First-principles data

r2SCANh predicts that trigonal Se [P3121] (+2% uniaxial strain along [0001]) has a calculated band-gap energy of 1.34 eV. When unstrained Se (hexagonal selenium, P3121) is measured, the band gap is 1.8 eV (quoted experimental value). WC gives scandium monotelluride (ScTe) [P63/mmc] (under biaxial strain of +1.6% in the (0001) plane) a calculated band-gap energy of 0.00 eV.